{"compound": "Ni", "method": "optB88-vdW", "elastic constant C12 [GPa]": 161.9, "elastic constant C44 [GPa]": 121.4, "max. atomic spin moment ms [μ_B]": 0.613, "experiment": "C12 = 150 GPa (fcc, single crystal), C44 = 118.5 GPa (298 K), ordered moment = 0.6 μB (for Ni, reduced to saturation at 0 K)"}
{"compound": "bcc Fe", "method": "PBE", "elastic constant C12 [GPa]": 150.4, "elastic constant C44 [GPa]": 104.5, "max. atomic spin moment ms [μ_B]": 2.205, "experiment": "C12 = 136 GPa (bcc, single crystal, 298 K), C44 = 112 GPa (bcc, extrapolated to 0 K), ordered moment = 2.22 μB (bcc, for Fe, polarised neutron diffraction)"}
{"compound": "fcc Co", "method": "r2SCAN", "elastic constant C12 [GPa]": 175.3, "elastic constant C44 [GPa]": 169.3, "max. atomic spin moment ms [μ_B]": 1.962, "Poisson's ratio (Hill)": 0.281, "longitudinal wave velocity of the polycrystalline aggregate [km s⁻¹]": 6.309, "polycrystalline transverse sound velocity [km s⁻¹]": 3.482, "experiment": "C12 = 160 GPa (298 K), C44 = 92 GPa (298 K), Poisson's ratio = 0.337 (β (fcc), 298 K); Co (P63/mmc): transverse speed of sound = 3000 m/s; Co (cubic close-packed (fcc), nanocrystalline, Fm-3m): ordered moment = 1.8 μB (film, 21.6 nm, for Co, 300 K, SQUID magnetometry); Co (hcp, P63/mmc): longitudinal speed of sound = 5730 m/s (293 K)"}